First-principles data

We ran HSE on Hf2ZrVN4 (Pmmm) (at 6 GPa) and found that its volume is 11.0 Å³/atom.
When MgTiF6 (P-31c) (+3% uniaxial strain along [0001]) is calculated with PET-MAD-S 1.6 (machine-learned potential), the volume is 12.3 Å³/atom.
When Ni7Co (R-3m) is calculated with BEEF-vdW, the volume is 11.2 Å³/atom.
We ran SCAN on vacancy-ordered double perovskite Rb2SeBr6 (Fm-3m) and found that its volume is 32.7 Å³/atom.
When sodium indium selenide (NaInSe2) (#122) is calculated with r²SCAN, the volume is 30.3 Å³/atom. In experiments on NaInSe2 (R-3m), the volume is 23.79 Å³/atom (diffraction).
When Cd2GeSe4 (#121) is calculated with GGA-PBEsol, the volume is 27.5 Å³/atom.
When SnPtS4 (Pma2) is calculated with GGA-PBEsol, the volume is 21.7 Å³/atom.
We ran r²SCAN on Sr3Pb3N2Bi2 (#164) (at 4 gigapascals) and found that its volume is 25.8 Å³/atom.
When V3Cr4 intermetallic (#148) (at 7.5 gigapascals) is calculated with GGA-PBEsol, the volume is 11.4 Å³/atom.
When Ga3PdPt2LaCa2 (#38) (at 3 gigapascals) is calculated with rVV10, the volume is 20.7 Å³/atom.
We ran GGA-PBEsol on CdS2O7 (P-1) and found that its volume is 15.7 Å³/atom.
We ran GFN1-xTB (tight binding) on gallium aluminum arsenide (Ga3AlAs4) (#156) and found that its volume is 23.4 Å³/atom.
We ran r²SCAN on BaPb3 intermetallic (#166) (uniaxially strained by +2.25% along [0001]) and found that its volume is 34.7 Å³/atom.
We ran GGA-PBEsol on Co2WSi3 (P-4m2) and found that its volume is 13.3 Å³/atom.
When triclinic WCuO4 is calculated with GGA-PBEsol, the volume is 11.0 Å³/atom. When WCuO4 (P-1) is measured, the volume is 11.10 Å³/atom (diffraction).
When Pb3Bi4 (P-43m) (at 2 GPa) is calculated with GGA-PBEsol, the volume is 35.8 Å³/atom.